Computed values

crystal & symmetry & system & method & remark & result & experiment \\
\hline
amorphous Ga-Zn oxide (Ga:Zn = 1:5) & - & O atom (neighbours Zn at 1.92 Å (which has 3 O), Zn at 1.97 Å (4 O), Zn at 2.13 Å (4 O), Zn at 2.18 Å (5 O); 2.4 Å from the defect) at an O vacancy (charge +1; the missing O was bonded to 1 Ga and 2 Zn; nearest metals Ga at 1.8 Å, Zn at 1.8 Å, Zn at 1.8 Å, Zn at 3.1 Å and Zn at 3.4 Å) & HSE06 on r²SCAN geometries & a learned potential made the glass; this form is never the stable one in HSE06 & s contribution to the local spin moment in the PAW sphere 0.006 electrons; l = 1 projected spin population in the atom's PAW augmentation sphere 0.049 electrons & - \\
ordered Mg$_{0.5}$Cd$_{0.5}$ & Pmma, #51 & b is the shortest and c the longest lattice vector & RPBE & - & a 5.130 Å; lattice constant b 3.299 Å; unit cell dimension c 5.344 Å & a = 5.005, b = 3.227, c = 5.277 Å (diffraction, on the paper's own axes) \\
monoclinic hafnium(IV) oxide & - & S$_{\mathrm{O}}$, charge +3, spin 1/2, on the O site with 3 Hf at a mean 2.08 Å, about C1 symmetry, nucleus: Hf with 6 O at 2.01 to 2.29 Å and 1 S at 2.49 Å, 2.49 Å from the atom with the most spin & PBEsol on HSE06 geometries & this charge is never the stable one; the isotropic part lacks core polarization & ¹⁷⁷Hf Fermi contact hyperfine interaction -6.64 MHz; axial hyperfine constant b of hafnium-177 with A∥ = a + 2b -0.71 MHz & - \\
methylated amorphous SiO$_{2}$ with 2.8 × 10¹⁴ Si-CH$_{3}$/cm² and 1.4 × 10¹⁴ OH/cm² (SiOCH model) & - & reaction O-H* + Ru(EtCp)2 → O-Ru(EtCp)* + EtCpH (Ru(EtCp)2 = bis(ethylcyclopentadienyl)ruthenium) at a full inhibitor layer of pivalic acid (bound by tBuCOOH + OH* → C5H9O2* + H2O; 0.7 per nm²), A = 1.45 nm², P = 10 Pa & transition-state theory on ωB97M-V//r²SCAN+rVV10 & not checked against measurements; one patch of a glass that a learned potential made; the slab may have a lower form; with estimated vibrations & base-10 logarithm of the per-site net rate in s⁻¹ at 150 °C, assuming no competing reactions -24.6; base-10 logarithm of the per-site net rate in s⁻¹ at 250 °C, assuming no competing reactions -20.1; base-10 logarithm of the per-site net rate in s⁻¹ at 350 °C, assuming no competing reactions -17.0 & - \\
alpha-aluminum(III) oxide & - & Cl$_{\mathrm{O}}$–O$_{\mathrm{i}}$ complex, charge +1, atom: Al with 5 O at 1.76 to 2.04 Å and 1 Cl at 2.30 Å, 2.3 Å from the defect & PBEsol ΔSCF on r²SCAN geometries & such values missed their lab check, which had only other elements & Al 2p core-level shift (CLS) referenced to the ideal bulk crystal 0.72 eV & - \\
clean (100) surface of TiN & - & C atom (bonded to 3 H and C) of intact adsorbed MeCHO, at a coverage of 0.86/nm² & r²SCAN on r²SCAN+rVV10 geometries & the hole is probably overscreened in this small cell & Bader atomic charge q(C) in the core-hole final state, hole charge counted -1.11 e; Bader electron gain ΔN of the adsorbate in response to core ionization (overestimates the transferred charge) 0.49 & - \\
amorphous InGaZnO$_{4}$ (a-InGaZnO$_{4}$) & - & O atom (bonded to 1 In and 2 Zn; to 1 In and 3 Zn without the defect; 2.12 Å from the defect) at an O vacancy (charge +2; the missing O was bonded to 2 In and 1 Zn; nearest metals In at 2.0 Å, In at 2.1 Å, Zn at 2.8 Å, Zn at 3.5 Å and Ga at 3.6 Å) & r2SCAN & not checked against measurements; a learned potential made the glass; includes a lasting rearrangement of the glass; without the cell's charged background, about 0.2 eV higher per unit of positive charge; with the core hole its sign may differ & initial-state contribution to the O 1s binding energy shift from the average over O atoms in the defect-free film -0.50 eV; O 1s BE shift (initial state only, same atom, defective minus pristine) 0.51 eV & - \\
reaction [TiO(H$_{2}$O)$_{5}$]²⁺ + C$_{5}$H$_{8}$O$_{2}$ ⇌ [Ti(C$_{5}$H$_{7}$O$_{2}$)(OH)(H$_{2}$O)$_{3}$]²⁺ + 2 H$_{2}$O in aqueous solution & - & ligand, in any protonation state: acetylacetonate & ωB97M-V/SMD//B3LYP-D4 with 12 explicit outer waters plus a DLPNO-CCSD(T) correction found without them & not checked against measurements, and ωB97M-V/SMD's mean absolute error on binding constants is 1.8 log units & log K$_{eq}$ at 25 °C -3.7 & - \\
ligand redistribution CuI(g) + SiH$_{2}$Cl$_{2}$(g) → CuCl(g) + SiH$_{2}$ClI(g) & - & - & transition-state theory with Eckart tunneling on ωB97M-V//ωB97X-D3(BJ) & not checked against measurements & log10(k$_{∞}$/cm³ molecule⁻¹ s⁻¹) at 100 °C -17.8; log10(k$_{∞}$/cm³ molecule⁻¹ s⁻¹) at 200 °C -16.7; log10(k$_{∞}$/cm³ molecule⁻¹ s⁻¹) at 300 °C -16.2; log10(k$_{∞}$/cm³ molecule⁻¹ s⁻¹) at 400 °C -15.8 & - \\
gaseous SiMe(SiH3) & - & name: methyl(silyl)silicon & ωB97X-D3(BJ) & - & center-to-ligand Si-C separation 1.899 Å; Si–Si distance 2.375 Å; C-Si-Si angle (at the central atom) 93 degrees & - \\
rutile (001) TiO$_{2}$/SiO$_{2}$ SL & - & alternating 3 and 1 cation planes, zero stress, space group Amm2, ideal rutile axes with a ≤ b & PBEsol on r²SCAN+rVV10 geometries & not checked against measurements & average Born effective charge of O along the a axis -2.67 e; mean Born charge of oxygen in the b direction -2.67 e; avg. O Born effective charge (BEC, cc component) -3.24 e & - \\
otherwise H-covered Si(001)-2×1 & - & reaction SiH3CH3(g) → SiH2CH3* + H* (dissociative adsorption) at neighbouring atoms of two dimers in one row (bare Si and bare Si), 2.36 nm² cell & transition-state theory on HSE06-D3(BJ)//r²SCAN+rVV10 & r2SCAN+rVV10 missed its lab check on barriers & log10(rate/s⁻¹) per free site from the gas at 1 Torr, 400 °C 4.0; log10(rate/s⁻¹) per free site from the gas at 1 Torr, 600 °C 3.6; log10(rate/s⁻¹) per free site from the gas at 1 Torr, 800 °C 3.4; log10(rate/s⁻¹) per free site from the gas at 1 Torr, 1000 °C 3.3; log10(k/s⁻¹) from the adsorbed state at 400 °C 11.3; log10(k/s⁻¹) from the adsorbed state at 600 °C 11.5 & - \\
adsorbate-free GaN(10$\bar{1}$0) & - & reaction HfCl4 → HfCl3* + Cl* (dissociative adsorption), in-plane supercell area 0.99 nm² & r²SCAN+rVV10 & - & net Bader charge of the reacting Ga atom at the saddle point 1.67 e; net Bader charge of the reacting N atom at the saddle point -1.65 e; net Bader charge of the reacting Hf atom at the saddle point 2.45 e; net Bader charge of the reacting Cl atom at the saddle point -0.64 e & - \\
layered hexagonal (held flat) Ga0.75Sc0.25N with compensating vacancies on 2.08% of the cation sites and compensating vacancies on 2.08% of the N sites & - & stress-free, one quasi-random Ga35Sc12N47 cell & HSE06 on r²SCAN+rVV10 geometries & not checked against measurements & E − E$_{wz}$ 255.2 meV per formula unit & - \\
dipolar dissociation (DD) channel e⁻ + CClBr → Br⁻ + [CCl]⁺ + e⁻ (gas phase) & - & - & r²SCAN-D4//ωB97X-D3(BJ) & not checked against measurements & reaction threshold energy from thermochemistry at 0 K 8.49 eV & - \\
incoming Cl atom adsorbed on Mo(321) with 7.2 Cl per nm² already on the surface & - & slab cell with a surface area of 1.11 nm² & rev-vdW-DF2 & - & nearest-neighbour Cl_ads–Mo_surf distance 2.46 Å & - \\
aqueous reaction H9FN6Si4 (SMILES F[Si]12N[SiH]3N[SiH](N[SiH](N3)N1)N2) + H3PO4 → H12FN6O4PSi4 (SMILES N[SiH]1N[SiH]2N[SiH](N1)N[Si](F)(OP(=O)(O)O)N2) & - & undissociated solutes at 1 mol L⁻¹ in pure water, no explicit solvent molecules & ωB97M-V/C-PCM//B3LYP-D4 & checked against only a few measurements & ΔG at 25 °C -125.8 kJ mol⁻¹ & - \\
GaIr$_{5}$Mg$_{2}$B$_{2}$ & P4/mbm, #127 & geometry optimized at the r²SCAN level & HSE06 + Boltzmann transport with a constant relaxation time & the same calculation in r2SCAN missed its lab check on Hall coefficients for a constant mean free path & low-field Hall coefficient R$_{0}$ for H ∥ a at T = 295 K 2.99 ×10⁻¹⁰ m³/C; low-field ordinary R$_{H}$ (295 K, H ∥ c) 4.67 ×10⁻¹⁰ m³/C; direction-averaged ordinary low-field Hall coefficient R$_{H}$ at 295 K (negative for electrons) 3.55 ×10⁻¹⁰ m³/C & - \\
Al at the Σ11 (113) symmetric tilt boundary about [1$\bar{1}$0] in fcc Ir & - & substitutional at Ir site, 2.72 solute atoms/nm² & LAK + Landauer transport & the same calculation in r2SCAN missed its lab check on pure metals' clean boundaries; may not be converged & impurity-induced excess boundary resistance (resistance × area) 0.199 fΩ m²; resistance–area product (RA) 0.497 fΩ m²; electron reflection coefficient R (mean) 49.9 %; Landauer conductance per unit area 1.005 ×10¹⁵ S/m² & - \\
amorphous indium gallium zinc oxide with an atomic ratio of In:Ga:Zn = 3:1:1 & - & O atom (bonded to 2 In and 1 Zn; 2.14 Å from the defect) at interstitial H (charge +1; as a hydroxyl; nearest metals Ga at 2.5 Å, Zn at 2.6 Å, In at 2.7 Å, In at 2.9 Å and In at 3.1 Å) & r2SCAN & such values missed their lab check; a learned potential made the glass & ¹⁷O quadrupole coupling C_Q (eQV_zz/h) 3.08 MHz; EFG tensor asymmetry 0.44 & - \\
amorphous MoO$_{3}$ with 4.1 OH/nm² (model of the native oxide on Mo) & - & reaction [C6H5N]H* + MoO2Cl2 → [C6H5N]MoO2Cl* + HCl at a full inhibitor layer of aniline (bound by aniline + OH* → C6H6N* + H2O; 2.7 per nm²), less one molecule per cell,, A = 1.46 nm², P = 10 Pa & transition-state theory on optB88-vdW//r²SCAN+rVV10 & not checked against measurements; a structure isn't fully relaxed; from a constrained structure, not a true saddle; one patch of a glass that a learned potential made; with estimated vibrations & base-10 logarithm of the per-site net rate in s⁻¹ at 250 °C, assuming no competing reactions -4.8; base-10 logarithm of the per-site net rate in s⁻¹ at 400 °C, assuming no competing reactions -3.8; base-10 logarithm of the per-site net rate in s⁻¹ at 550 °C, assuming no competing reactions -3.1 & - \\
GaAuCa & Pnma, #62 & structure optimized with r2SCAN, axes chosen so that c > a > b & HSE06 & - & ρλ along the a axis at constant λ 29.6 ×10⁻¹⁶ Ω m²; resistivity–mean free path product for transport along b, constant-λ approximation 16.4 ×10⁻¹⁶ Ω m²; ρλ along the c axis at constant λ 15.3 ×10⁻¹⁶ Ω m²; resistivity scaling figure of merit ρλ (constant-λ approximation, from orientation-averaged σ) 18.7 ×10⁻¹⁶ Ω m² & - \\
first intermediate in the aqueous cleavage of the Hf-O bond of Hf(OH)3-OTi(OH)3 (a cluster model of doped or mixed HfO2) by F⁻ & - & 3 further explicit waters, etchant at 1 mol/L, a path on which the metal first binds the new group; at this point: with the bond whole and a new group other than water on the metal & ωB97M-V/SMD//B3LYP-D4 & - & Wiberg bond index of the Hf–O bond to the leaving group 0.61; IAO charge on the central Hf atom 1.72 e; q$_{IAO}$(leaving O) -0.77 e; Wiberg bond index of the newly formed Hf–F bond 0.62 & - \\
amorphous Si$_{3}$N$_{4}$ with 4.3×10¹⁴ cm⁻² NH$_{2}$ and 4.3×10¹⁴ cm⁻² NH & - & RuO4 adsorbed on a full inhibitor layer of butyltrihydroxysilane (bound by Si(nBu)(OH)3 + NH2* → SiC4H11O3* + NH3; 3.4 per nm²), less one molecule per cell,, A = 1.16 nm², P = 10 Pa & transition-state theory on rev-vdW-DF2//r²SCAN+rVV10 & not checked against measurements; one patch of a glass that a learned potential made; the reference layer relaxed to a lower form; the slab has a lower form; with estimated vibrations & log₁₀ of the equilibrium fractional surface coverage of the undissociated molecule at 250 °C, reactions excluded -5.1 & - \\